Computed values

| Crystal | Space group | Case | Functional | Remark | Result | expt. |
|---|---|---|---|---|---|---|
| tetragonal GaBP2 | P-4m2 | - | DFT-PBE | - | hole conductivity effective mass (directional harmonic mean) 0.261 m0; G_VRH 79.75 GPa; E_VRH 192.5 GPa; stiffness matrix element C11 223.4 GPa; stiffness matrix element C12 32.86 GPa | - |
| hexagonal SiO2 | P6422 | +1.5% [1-100] uniaxial strain | DFT (r2SCAN) | doubtful | hole conductivity effective mass (directional harmonic mean) 2.457 m0 | - |
| hexagonal YCl3 | P63/m | under 1 GPa pressure | DFT (r2SCAN) | doubtful | hole conductivity effective mass (directional harmonic mean) 2.067 m0 | - |
| cassiterite (SnO2) | - | - | DFT-PBEsol | - | hole conductivity effective mass (directional harmonic mean) 1.441 m0 | - |
| Pb2ZrSnO6 | P4/mmm | at 4 GPa | DFT (LDA) | - | hole conductivity effective mass (directional harmonic mean) 0.457 m0 | - |
| tetragonal WO3 | P4/nmm | biaxial ε_∥ = +1.5%, (001) plane | DFT (LDA) | doubtful | hole conductivity effective mass (directional harmonic mean) 1.706 m0 | - |
| Pb2ZrTiO6 | P4/mmm | - | DFT (LDA) | - | hole conductivity effective mass (directional harmonic mean) 0.389 m0 | - |
| hexagonal PbYPI2 | P-6m2 | - | DFT (LDA) | - | hole conductivity effective mass (directional harmonic mean) 0.738 m0 | - |
| tetragonal SnNa4S4 | P-421c | -1% [110] uniaxial strain | DFT (r2SCAN) | - | hole conductivity effective mass (directional harmonic mean) 1.091 m0 | - |
| rhombohedral Ta2Li16P8O | R-3 | - | DFT-PBEsol | - | hole conductivity effective mass (directional harmonic mean) 1.147 m0 | - |
| spinel Al2CdO4 | Fd-3m | - | r2SCAN+D3(BJ) | - | hole conductivity effective mass (directional harmonic mean) 0.786 m0 | - |
| orthorhombic GeS | Pnma | biaxial ε_∥ = -1%, (100) plane | DFT (LDA) | - | hole conductivity effective mass (directional harmonic mean) 0.443 m0 | unstrained GeS (orthorhombic layered, Pnma): hole mass = 1.59 m_e (along b, 77 K, ARPES) |
| perovskite TaSrNO2 | I4/mcm | biaxial ε_∥ = +4.5%, (100) plane | DFT (r2SCAN) | - | hole conductivity effective mass (directional harmonic mean) 0.538 m0; elastic strain energy 64.84 meV atom⁻¹; average in-plane stress (tensile positive) 16.49 GPa | - |
| SnSiO4 | C2 | at 1.5 GPa | PBEsol+D3(BJ) | doubtful | hole conductivity effective mass (directional harmonic mean) 5.781 m0 | - |
| Li9P2N | R-3m | -3% biaxial strain in the (10-10) plane | GLLB-SC | - | hole conductivity effective mass (directional harmonic mean) 1.130 m0 | - |
| trigonal Zr2HfS5Se | P3m1 | - | DFT-PBE | - | hole conductivity effective mass (directional harmonic mean) 0.296 m0 | - |
| monoclinic MgSiO3 | C2/m | - | r2SCAN+D3(BJ)-ATM | - | hole conductivity effective mass (directional harmonic mean) 2.544 m0 | - |
| monoclinic Ti2HfSiO8 | C2/m | biaxial ε_∥ = +1%, (001) plane | DFT-PBE | - | hole conductivity effective mass (directional harmonic mean) 2.382 m0; elastic strain energy 2.249 meV atom⁻¹; average in-plane stress (tensile positive) 3.575 GPa | - |
| ordered WS0.5Se1.5 | - | atomically thin sheet, uniaxially strained in-plane by +1.6%, normal to a shortest lattice vector | TPSS | - | hole conductivity effective mass (directional harmonic mean) 0.443 m0; in-plane uniaxial stress (+ tensile, − compressive) 1.921 N/m | - |
| tetragonal SnKCsCl6 | P4/nmm | - | DFT-PBEsol | doubtful | hole conductivity effective mass (directional harmonic mean) 1.620 m0 | - |
| cubic ordered Ca0.5Sr0.5SnO3 | Fm-3m | - | PW91 | doubtful | hole conductivity effective mass (directional harmonic mean) 1.031 m0 | - |
| orthorhombic AlGa2As3 | Imm2 | biaxial ε_∥ = +3%, (001) plane | GLLB-SC | - | hole conductivity effective mass (directional harmonic mean) 0.136 m0 | - |
| monoclinic ordered W0.25Mo0.75S1.5Se0.5 | Cm | biaxial ε_∥ = +3%, (100) plane | PBE+D3(BJ) | - | hole conductivity effective mass (directional harmonic mean) 0.649 m0; elastic strain energy 24.88 meV atom⁻¹; average in-plane stress (tensile positive) 7.243 GPa | - |
| rhombohedral InScCdO4 | R3m | under uniaxial strain of +3% in the [0001] direction, other dimensions fixed | DFT (r2SCAN) | - | hole conductivity effective mass (directional harmonic mean) 2.265 m0 | - |
| monoclinic ordered In0.25Ga0.25Al0.5Sb | Cm | - | DFT (LDA) | - | hole conductivity effective mass (directional harmonic mean) 0.108 m0; G_VRH 29.84 GPa; E_VRH 75.48 GPa; Poisson's ratio from the Hill-averaged bulk and shear moduli 0.265; empirical-model Hv 4.505 GPa | - |
| tetragonal ordered Hf0.25Zr0.75S2 | I-42m | under 1 GPa pressure | GFN1-xTB (tight binding) | - | hole conductivity effective mass (directional harmonic mean) 0.987 m0 | - |
| monoclinic GeSi2N4 | Pm | -2.4% (100) biaxial strain, out-of-plane dimension fixed | PBE+D3(BJ) | doubtful | hole conductivity effective mass (directional harmonic mean) 1.614 m0 | - |
| BiMnS3 | C2/m | - | DFT (LDA) | doubtful: the gap is so narrow that the bands may be inverted | hole conductivity effective mass (directional harmonic mean) 0.651 m0 | - |
| monoclinic ordered Sc0.75In0.25N | C2/m | biaxial ε_∥ = -1.5%, (001) plane | DFT (LDA) | - | hole conductivity effective mass (directional harmonic mean) 0.593 m0 | - |
| monoclinic AgLiCO3 | Cc | - | PBE+D3(BJ) | doubtful | hole conductivity effective mass (directional harmonic mean) 2.048 m0 | - |
| cubic NaCsSe | F-43m | - | SCAN | doubtful | hole conductivity effective mass (directional harmonic mean) 2.360 m0 | - |
| Ba2ZrTiO6 | Pmm2 | +1.5% uniaxial strain along [001] | WC | doubtful | hole conductivity effective mass (directional harmonic mean) 1.281 m0 | - |